DFT results

| crystal | symmetry | system | method | remark | result | observed |
|---|---|---|---|---|---|---|
| orthorhombic BWO | Pca21 | (131) facet | r2SCAN meta-GGA | may be polar | specific surface energy 1.1 J/m2 | - |
| orthorhombic AlNi8Si2 | Immm | - | r2SCAN meta-GGA | - | density 7.58 g/cc; energy above the convex hull of competing phases 35 meV/atom; cohesive energy per atom 4.98 eV per atom; DOS at EF 0.46 per eV per atom | - |
| Li6UO6 | R-3m | - | r2SCAN meta-GGA | - | modulus of rigidity 42 GPa; Young's modulus of elasticity 108 GPa | - |
| orthorhombic InAsS3 | Cmc21 | - | r2SCAN, on the structure from HSEsol | - | ion-clamped dielectric constant from the r2SCAN meta-GGA 8.67 | - |
| larnite (C2S) | - | (10-1) facet | r2SCAN meta-GGA | - | ionization energy 6.1 eV | - |
| fluorite cadmium(II) fluoride | Fm-3m | - | HSE06 hybrid DFT | - | calculated lowest direct bandgap 5.80 eV | smallest direct gap 8.7 eV |
| monoclinic FeCuAg2O4 | C2/m | - | r2SCAN+U | - | modulus of rigidity 31 GPa; Young's modulus of elasticity 86 GPa | - |
| Bi2InTaO7 | Imma | - | r2SCAN meta-GGA | - | bulk modulus K 163 GPa | - |
| triclinic Ti2Mn3Li4O10 | P-1 | - | r2SCAN+U | - | heat of formation -2.5 eV per atom | - |
| trigonal Ta2Sr4O9 | P-3c1 | - | r2SCAN meta-GGA | - | density 6.21 g/cc; energy above the convex hull of competing phases 42 meV/atom; cohesive energy per atom 6.46 eV per atom | - |
| cubic Hg7Au3 | Im-3m | - | r2SCAN meta-GGA | - | net magnetization 0.0 μ_B/atom | - |
| monoclinic V3BaO8 | P21/m | - | r2SCAN, quasi-harmonic to first order | - | αV/3 at 300 K (r2SCAN) 9.6 ppm/K; r²SCAN mean coefficient of linear thermal expansion (CLTE) between 300 and 1000 K 10.5 ppm/K; r2SCAN-calculated mean Grüneisen constant at 300 K 0.85; r2SCAN thermal pressure coefficient at 300 K 1.93 MPa/K | - |
| monoclinic W3Ca2O8 | Cm | - | r2SCAN+U | - | κL along a at 300 K (BTE, r2SCAN+U) 7.34 W m-1 K-1; κ_lat,b (300 K, BTE, r²SCAN+U) 11.14 W m-1 K-1; lattice thermal conductivity along the c axis at 300 K (BTE, r2SCAN+U) 13.36 W m-1 K-1; r2SCAN+U Boltzmann-transport lattice thermal conductivity κl along the highest-κ direction at 300 K 13.50 W m-1 K-1; thermal-conductivity-weighted median phonon mean free path Λ50 at 300 K (Boltzmann transport, r2SCAN with Hubbard U) 70.2 nm; average lattice thermal conductivity of the isotopically pure crystal at 300 K (BTE, r2SCAN+U) 10.69 W m-1 K-1 | - |
| rhombohedral Y2CSe | R-3m | - | r2SCAN meta-GGA | - | heat of formation -1.4 eV per atom | - |
| tetragonal OsCuBa2O6 | I4/mmm | - | r2SCAN meta-GGA | - | bulk modulus K 122 GPa | - |
| orthorhombic Ta2Si (ditantalum silicide) | Pnma | (001) facet | r2SCAN meta-GGA | - | specific surface energy 2.6 J/m2 | - |
| hexagonal InHf2N | P63/mmc | temperature: 300, grain: 20, mass of: N, mass: 56.0 | Boltzmann equation in r2SCAN, with N's mass set to 56 | - | average phonon linewidth-to-frequency ratio at 300 K from the r2SCAN Boltzmann transport equation with the mass of one element modified 0.51 %; relative coherence contribution to the lattice thermal conductivity at 300 K (BTE, r2SCAN, one element's mass changed) 0.85 %; four-phonon scattering fraction for heat-carrying modes at 300 K from the Boltzmann transport equation with r2SCAN and an altered atomic mass for one element 8.9 %; κ-weighted median phonon MFP at 300 K with mass substitution on one element (Boltzmann transport, r2SCAN meta-GGA) 29.5 nm | - |
| HgZn3Te4 | I-42m | temperature: 600, bands: hse06, carriers: electrons, doping: 19 | strained cells' levels (r2SCAN, without spin-orbit coupling) | - | deformation potential Ξ of the conduction band 6.7 eV | - |
| orthorhombic AuRh5Mg6 | Cmmm | - | DFT (PBEsol) | - | electron-phonon-coupling-weighted log-average phonon energy 14.3 meV; electron–phonon coupling constant times mean square phonon energy 53 meV² | - |
| tetragonal HfMgN2 | I41/amd | - | r2SCAN meta-GGA | - | density 8.59 g/cc; energy above the convex hull of competing phases -158 meV/atom; cohesive energy per atom 6.09 eV per atom | - |
| monoclinic Cs2SiSe4 | C2/m | - | r2SCAN meta-GGA | - | bulk modulus K 13 GPa | - |
| TbCo4Ga | P6/mmm | - | r2SCAN+DMFT at 600 K with a fixed double counting, paramagnetic, from the conductivity under 0.5 eV | - | DMFT plasma energy from the partial conductivity sum rule with a cutoff of 0.5 eV 4.25 eV | - |
| tetragonal MnAg2GeSe4 | I-4 | - | r2SCAN meta-GGA | - | V/N 26 Å³ per atom | - |
| RuSi2 | Cmce | - | r2SCAN meta-GGA | - | net magnetization 0.0 μ_B/atom | - |